Simulation summary

orthorhombic Au2Ca3Hg2Sr3 (space group Amm2)
functional: GGA-PBEsol
V/N: 30 A^3/atom

trigonal Al3NP2 (space group P3m1)
functional: GGA-PBE
V/N: 17 A^3/atom

trigonal CNNbTa (space group P3m1), at 7.5 GPa
functional: SCAN
V/N: 11 A^3/atom

cubic AlGa3Sb4 (space group P-43m), -2.4% uniaxial strain along [111]
functional: GGA-PBE
V/N: 30 A^3/atom

tetragonal Mo2O12TeW (space group I4mm)
functional: PET-OMAD-S (machine-learned potential)
V/N: 14 A^3/atom

monoclinic SiSn (space group Cm)
functional: PET-OMAD-S (machine-learned potential)
V/N: 27 A^3/atom

Ta3Ru2Rh2Co5 (space group Pmm2), -1.5% biaxial strain in the (001) plane
functional: MACE-MPA-0 (machine-learned potential)
V/N: 13 A^3/atom

cubic Cl6Rb2W (space group Fm-3m)
functional: GGA-PBE
V/N: 29 A^3/atom
expt.: volume = 27.42 Å³/atom (293 K, diffraction)

tetragonal CMn3Pt (space group P-4m2)
functional: GGA-PBEsol
V/N: 11 A^3/atom

orthorhombic Al2Bi3In2P (space group Pmm2)
functional: GGA-PBEsol
V/N: 31 A^3/atom

monoclinic Co2NiRuSi8 (space group P2/m)
functional: GFN1-xTB (tight binding)
V/N: 15 A^3/atom

orthorhombic Ba3O9Ti2Zr (space group Pmm2)
functional: PET-OMAD-S (machine-learned potential)
V/N: 13 A^3/atom

TaNbCo4 (space group R-3m)
functional: GGA-PBEsol
V/N: 12 A^3/atom

B2 ZnZr
functional: PET-OMat-S (machine-learned potential)
V/N: 19 A^3/atom
expt.: volume = 18.56 Å³/atom (diffraction)

rhombohedral Co7Mo4Ta2 (space group R3m)
functional: r²SCAN
remark: doubtful
V/N: 13 A^3/atom

tetragonal tungsten trioxide (WO3) (space group P-42_1m)
functional: GGA-PBE
V/N: 14 A^3/atom
expt.: WO3 (P21/c): volume = 13.24 Å³/atom (diffraction)